{"formula": "orthorhombic CuPtLa2", "sg": "No. 38", "xc": "r2SCAN+rVV10", "V/N [Å³ per atom]": 25}
{"formula": "TaPO", "sg": "P21/c", "xc": "r²SCAN", "V/N [Å³ per atom]": 14}
{"formula": "cubic CaSrGe", "sg": "No. 216", "xc": "PBEsol", "V/N [Å³ per atom]": 33, "experiment": "CaSrGe (Pnma): volume 30.77 Å³/atom (diffraction)"}
{"formula": "monoclinic SrN3Br", "sg": "No. 11", "xc": "r²SCAN", "V/N [Å³ per atom]": 18}
{"formula": "Co3RuAl2", "sg": "P4mm", "xc": "PET-OMat-S (machine-learned potential)", "V/N [Å³ per atom]": 12}
{"formula": "monoclinic TeS2", "sg": "No. 5", "xc": "vdW-DF-cx", "remark": "doubtful: it relaxed to a cell whose proportions differ from the given one's by over 8%", "V/N [Å³ per atom]": 25}
{"formula": "trigonal AlB2P3", "sg": "No. 156", "case": "at 8 GPa", "xc": "SOGGA", "V/N [Å³ per atom]": 13}
{"formula": "trigonal Pb5SnTe6", "sg": "No. 162", "xc": "LDA", "V/N [Å³ per atom]": 33}
{"formula": "BaCaBiSbO6", "sg": "R3", "xc": "r²SCAN", "V/N [Å³ per atom]": 15}
{"formula": "CaN6", "sg": "P21/m", "xc": "vdW-DF", "V/N [Å³ per atom]": 14}
{"formula": "cubic BeO", "sg": "No. 225", "xc": "r²SCAN", "V/N [Å³ per atom]": 6, "experiment": "BeO (P63mc): volume 6.90 Å³/atom (diffraction)"}
{"formula": "trigonal Ga3AlN2As2", "sg": "No. 156", "case": "at 4 GPa", "xc": "r2SCAN+D3(BJ)", "V/N [Å³ per atom]": 16}